{"formula": "iron silicide (Fe₂Si)", "sg": "P3̄m1", "case": "applied [0001]–[112̄0] shear of +1.5%", "xc": "DFT-PBEsol", "magnetization M [μ_B/atom]": 0.7}
{"formula": "V2Se2BrCl", "sg": "Pm", "xc": "rVV10", "magnetization M [μ_B/atom]": 0.7}
{"formula": "MnCuF6", "sg": "R-3", "case": "on the lattice of MnAgF6", "xc": "DFT (LDA)", "magnetization M [μ_B/atom]": 0.4}
{"formula": "Rb2MnF4", "sg": "I4/mmm", "xc": "HSE12", "remark": "not the ground state", "magnetization M [μ_B/atom]": 0.7}
{"formula": "Mn₂Sr₂OSe₂F₂", "sg": "I4/mmm", "xc": "DFT-PBEsol", "magnetization M [μ_B/atom]": 0.0}
{"formula": "MnSi4", "sg": "Im-3m", "xc": "DFT-HSE06", "magnetization M [μ_B/atom]": 0.5}
{"formula": "Fe-Ga-Zn compound Fe₃GaZn₂", "sg": "P6/mmm", "case": "lattice parameters set to Fe₃GaSn₂ values", "xc": "DFT-r2SCAN", "magnetization M [μ_B/atom]": 0.0}
{"formula": "Mn-Au-Ga compound MnAu₂Ga", "sg": "Fm3̄m", "case": "uniaxial strain ∥ [110]: -1.2%", "xc": "DFT-PBEsol", "magnetization M [μ_B/atom]": 1.0}
{"formula": "SnVS₂Se₂", "sg": "P3̄m1", "case": "+1% (0001) biaxial strain", "xc": "DFT (LDA)", "magnetization M [μ_B/atom]": 0.2}
{"formula": "BaMnSO", "sg": "P21/m", "case": "+2% biaxial strain in the (010) plane", "xc": "DFT-PBEsol", "remark": "doubtful: it relaxed to a cell whose proportions differ from the given one's by over 8%", "magnetization M [μ_B/atom]": 0.0}
{"formula": "PdNO₂Cl₆", "sg": "Cmmm", "case": "under 1.5 GPa", "xc": "HSE06+D3(BJ)", "magnetization M [μ_B/atom]": 0.1}
{"formula": "Ru-Ni-Au compound Ru₄NiAu", "sg": "P4/mmm", "xc": "r2SCAN+rVV10", "remark": "doubtful", "magnetization M [μ_B/atom]": 0.2}
{"formula": "V-Pt-Al compound VPt₂Al", "sg": "Fm3̄m", "xc": "DFT-PBEsol", "magnetization M [μ_B/atom]": 0.4}
{"formula": "FePdCu2", "sg": "P4mm", "xc": "DFT-PBEsol", "magnetization M [μ_B/atom]": 0.7}
{"formula": "Ti2CuAl3", "sg": "R-3m", "case": "+2.25% biaxial strain in the (11-20) plane", "xc": "r2SCAN+D3(BJ)", "magnetization M [μ_B/atom]": 0.3}
{"formula": "Fe-Ni-Ga compound Fe₂Ni₂Ga", "sg": "R3̄m", "case": "lattice parameters set to Fe₂Ni₂Al values", "xc": "DFT-r2SCAN", "magnetization M [μ_B/atom]": 1.3}
{"formula": "ε-Mn₄N", "case": "uniaxial strain ∥ [001]: +0.5%", "experiment": "unstrained Mn4N (Pm-3m): saturation moment per atom = 0.24 μB (0 K, magnetization)", "xc": "r2SCAN+rVV10", "magnetization M [μ_B/atom]": 2.8}
{"formula": "NiC₂N₂S₂", "sg": "C2/m", "xc": "rVV10", "magnetization M [μ_B/atom]": 0.3}
{"formula": "Ta-Fe-Ir-Rh compound Ta₂Fe₂Ir₃Rh", "sg": "Fmmm", "xc": "HLE17", "magnetization M [μ_B/atom]": 0.7}
{"formula": "Ti-Ru-Ni-Zn compound TiRuNiZn", "sg": "Pmmm", "case": "lattice parameters set to ScRuNiZn values", "xc": "DFT-r2SCAN", "magnetization M [μ_B/atom]": 0.0}
{"formula": "L10 PtFe", "sg": "P4/mmm", "case": "under 3 GPa", "experiment": "PtFe (P4/mmm) at ambient pressure: net moment = 1.7 μB/atom", "xc": "r2SCAN+SOC", "magnetization M [μ_B/atom]": 1.8}
{"formula": "Ti2FeIr2PdAl2", "sg": "P-4m2", "case": "+2% biaxial strain in the (001) plane, other dimensions held", "xc": "LAK", "magnetization M [μ_B/atom]": 0.1}
{"formula": "BaCu3O4", "sg": "Cmmm", "case": "+3% uniaxial strain along [001]", "xc": "sX-LDA", "remark": "doubtful", "magnetization M [μ_B/atom]": 0.1}
{"formula": "V-Cr-Pt compound VCrPt₄", "sg": "Pmmm", "case": "[010] axis strained by +3%, remaining dimensions unchanged", "xc": "DFT-PBEsol", "magnetization M [μ_B/atom]": 0.2}
{"formula": "Mn-Pt-Cu compound MnPtCu₂", "sg": "I4/mmm", "case": "uniaxial strain ∥ [110]: +1.5%", "xc": "DFT-PBEsol", "magnetization M [μ_B/atom]": 1.0}
{"formula": "MnSrCs₂I₂Br₄", "sg": "I4/mmm", "xc": "LDA+U+SOC", "magnetization M [μ_B/atom]": 0.5}
{"formula": "Pd-Ni-Ga compound PdNi₂Ga", "sg": "P4/mmm", "xc": "DFT-HSE06", "remark": "doubtful: it relaxed to a cell whose proportions differ from the given one's by over 8%", "magnetization M [μ_B/atom]": 0.3}
{"formula": "Fe3Cu", "sg": "P63/mmc", "xc": "DFT-HSE06", "magnetization M [μ_B/atom]": 2.3}
{"formula": "lanthanum cobalt tin boride (LaCo₂Sn₂B)", "sg": "P4/mmm", "xc": "DFT-HSE06", "magnetization M [μ_B/atom]": 0.4}
{"formula": "Zr-Fe-Au compound ZrFe₄Au", "sg": "F4̄3m", "xc": "HISS", "magnetization M [μ_B/atom]": 1.8}
{"formula": "Ag2RhCu", "sg": "P4mm", "xc": "DFT-HSE06", "magnetization M [μ_B/atom]": 0.2}
{"formula": "VZrPtS6", "sg": "P3m1", "xc": "HSEsol", "magnetization M [μ_B/atom]": 0.1}